At the DFT-HSE06 level, rock salt lead telluride [#225] shows a cell parameter a of 6.514 Å. Experimentally, it has a = 6.45 Å (single crystal, single-crystal X-ray diffraction).

At the vdW-DF2 level, B2 thallium bromide (remark: without LO-TO splitting) shows a highest-frequency Γ mode without LO–TO splitting of 31 cm⁻¹. In the lab, TlBr (Pm-3m) shows a zone-centre TO phonon of 43 cm⁻¹ (table mostly at 300 K).

According to DFT-PBEsol, chalcopyrite silver gallium sulfide has a highest Γ phonon frequency (with NAC) of 380 cm⁻¹.

According to DFT-r2SCAN, NaYTe4O10 [#133] has a cell parameter a of 8.987 Å and a cell parameter along the c axis of 13.429 Å. When it is measured, a = 8.934, c = 13.485 Å (298 K, diffraction).

According to DFT-HSE06, orthorhombic palladium diselenide (remark: without LO-TO splitting) has a highest-frequency Γ mode without LO–TO splitting of 285 cm⁻¹. Experiment gives it a highest zone-centre phonon of 271.5 cm⁻¹ (orthorhombic puckered pentagonal layered, 300 K, Raman).

At the HSE06+D3 level, zinc blende indium arsenide shows an effective isotropic shear modulus μ of 31.0 GPa, an aggregate Young's modulus of 80.3 GPa, an isotropic Poisson's ratio of 0.294, a c11 of 91.1 GPa, a c12 of 52.1 GPa and a c13 of 52.1 GPa. In experiments on it, the shear modulus is 29.5 GPa (isotropic average of measured elastic constants), the Young's modulus is 76 GPa (polycrystal), the Poisson's ratio is 0.282 (isotropic average of measured elastic constants), the C11 is 83.4 GPa (zincblende) and the C12 is 45.26 GPa.

At the LAK level, siderite (iron carbonate) [#167] shows a bulk modulus B0 of 121 GPa. Measurements on it find a bulk modulus of 123.7 GPa (siderite, isotropic polycrystal average).

At the HSE06+D3 level, type-IX clathrate Ba6Ge25 (remark: perhaps far from converged in the k-mesh) shows a θD of 274 K. In experiments on it, the Debye temperature is 310 K (type-IX clathrate, calorimetric, heat capacity).